DFT results

As measured, unstrained LaNiSi (I41md) has a = 4.178, c = 14.066 Å (powder XRD). According to r2SCAN, LaNiSi (I41md) (ε_biax = -1.5% in the (001) plane) has a lattice constant a of 4.126 Å, a lattice constant c of 14.14 Å, a density of 6.226 g/cm³, a mean distance to the nearest neighbour of 2.607 Å, a shortest distance from Si to its first shell of neighbours of 2.365 Å and a longest distance from Si to its first shell of neighbours of 2.380 Å.
At the PBEsol level, Cd2SSe (P3m1) (+0.75% biaxial strain in the (11-20) plane) shows a lattice constant a of 4.220 Å, a lattice constant c of 27.66 Å, a density of 5.273 g/cm³, a mean distance to the nearest neighbour of 2.558 Å, a shortest distance from Cd to its first shell of neighbours of 2.527 Å and a longest distance from Cd to its first shell of neighbours of 2.644 Å.
At the PBE level, Au2ScGaO4 (P-3m1) shows a lattice constant a of 3.156 Å, a lattice constant c of 12.35 Å, a density of 8.927 g/cm³ and a mean distance to the nearest neighbour of 2.071 Å.
According to PBEsol, YZrPt4 (F-43m) (at 15 GPa) has a lattice constant a of 7.357 Å, a density of 16.02 g/cm³, a mean distance to the nearest neighbour of 2.750 Å, a shortest distance from Zr to its first shell of neighbours of 3.050 Å, a longest distance from Zr to its first shell of neighbours of 3.186 Å and a change in volume of -6.122 %.